HfNb<sub>2</sub>MoC<sub>4</sub> in P2/m by DFT (PBEsol) -> incompressibility 311 GPa
rock-salt LaSe in Fm-3m by DFT (PBEsol) -> incompressibility 78 GPa [experiment: bulk modulus 74 GPa (powder, synchrotron X-ray diffraction in a diamond anvil cell)]